Computed values

We ran r²SCAN on Pb2SSe (P4/mmm) (remark: doubtful: it includes the strain energy of another functional's geometry) and found that its energy relative to the R3m structure is -249.6 meV/atom.
When ScTaCl₈ (P2) is calculated with SevenNet-l3i5+D3(BJ) (machine-learned potential), the lowest optical phonon at the zone centre (negative if imaginary) is 43.39 cm⁻¹.
We ran AM05 on Zn₂SnSiO₆ (R3) and found that its calculated smallest direct gap is 2.441 eV.
We ran r²SCAN on EuSrAsI (R3m) (under +2.25% shear between [1-100] and [0001]) and found that its largest spin moment on one atom is 6.555 μB.
When TiIr₃O₈ (C2/m) is calculated with PBEsol+U, the density of states within about 0.4 eV of the Fermi level is 0.418 states/eV per atom.
When BeBrCl (Pbam) (-3% [001] uniaxial strain, lateral dimensions fixed) is calculated with LDA, the hole mass (harmonic mean over directions) is 2.344 m_e.
We ran PBE on a sheet of TiTe2 and found that its mean distance to the nearest neighbour is 2.781 Å, its height between the outermost atoms is 3.491 Å, its lattice constant a is 3.750 Å and its mean distance from the Te site to its 3 nearest neighbours is 2.781 Å.
We ran PBE on Hf₃GeO₈ (P-43m) ((111)-plane biaxial strain: -1%) and found that its lattice constant a is 5.046 Å, its density is 9.518 g/cm³, its mean distance to the nearest neighbour is 1.961 Å, its shortest distance from Hf to its first shell of neighbours is 2.067 Å, its longest distance from Hf to its first shell of neighbours is 2.388 Å and its strain normal to the (111) plane is 1.116 %.
When zinc-blende ZnO is calculated with PET-MAD-S 1.6 (machine-learned potential) (remark: without LO-TO splitting), the top optical phonon is 390 cm⁻¹. Experiment gives ZnO (P63mc) a highest zone-centre phonon of 552 cm⁻¹ (the silent B1 mode, at 10 K, by inelastic neutron scattering, on a single crystal).
When CoAuSn₈ (C222) is calculated with MACE-MPA-0 (machine-learned potential), the volume is 24.2 Å³ per atom.
When NaMnO₂ (P-1) ((001)-plane biaxial strain: -1%) is calculated with PBEsol, the longest distance from Na to its first shell of neighbours is 2.394 Å and the strain normal to the (001) plane is 0.557 %.
We ran r²SCAN+rVV10 on PbGeO₂S₂ (Cmmm) and found that its calculated band gap is 0.00 eV.
When MgCd₃Zn₂S₆ (P3m1) ([1-100] axis strained uniaxially by -0.75%) is calculated with PET-OMat-S (machine-learned potential), the volume is 23.5 Å³ per atom.
We ran PET-OMat-S (machine-learned potential) on S (Pm-3m) (+1.5% uniaxial strain along [111]) and found that its energy relative to the unstrained cell is 0.637 meV/atom and its uniaxial stress, positive in tension is 0.814 GPa.
We ran PBEsol on Au₂ClBr (Amm2) and found that its volume is 20.8 Å³ per atom.
We ran r²SCAN on PtPdZn₂ (Pmmm) and found that its density of states at the Fermi level is 0.188 states/eV per atom and its mean Fermi velocity is 11.80 10⁵ m/s.
We ran PBEsol on W2Mn3Si (P63/mmc) (no spin) and found that its lattice constant a is 4.711 Å, its lattice constant c is 7.636 Å, its density is 12.69 g/cm³ and its mean distance to the nearest neighbour is 2.450 Å.
We ran PBEsol on CsH (Pm-3m) and found that its mean electronic relative permittivity is 3.947, its long-wavelength refractive index (mean over directions) is 1.987 and its birefringence (extraordinary less ordinary index) is 0.000. Experiment gives CsH (Fm-3m) a refractive index of 1.28 (at 589 nm).
When Pb₃C₂Ge (P2₁) is calculated with r²SCAN, the density of states within about 0.4 eV of the Fermi level is 0.198 states/eV per atom.
We ran LDA on Na₂V₃S₆Te (P-62m) (under +2.25% shear between [0001] and [1-100]) and found that its density of states within about 0.4 eV of the Fermi level is 0.388 states/eV per atom, its energy relative to the unstrained cell is 0.299 meV/atom and its shear stress is 0.231 GPa.
When MgZn₄S₃Se₂ (R3m) ([1-100] axis strained uniaxially by -1.2%) is calculated with AM05, the mean electron mass is 0.15 electron masses.
We ran PBE on HfGeO₄ (Cmmm) and found that its hole mass (harmonic mean over directions) is 1.738 m_e, its shear modulus (Hill average) is 110.2 GPa, its Young's modulus (Hill average) is 281.0 GPa, its transverse speed of sound in a polycrystal is 3.773 km/s and its elastic Debye temperature is 558.0 K.
We ran MACE-MPA-0 (machine-learned potential) on FeIrPdNi (Pmmm) and found that its volume is 13.4 Å³ per atom.
When YZnPb (Imma) is calculated with RPBE, the density of states within about 0.2 eV of the Fermi level is 0.714 states/eV per atom.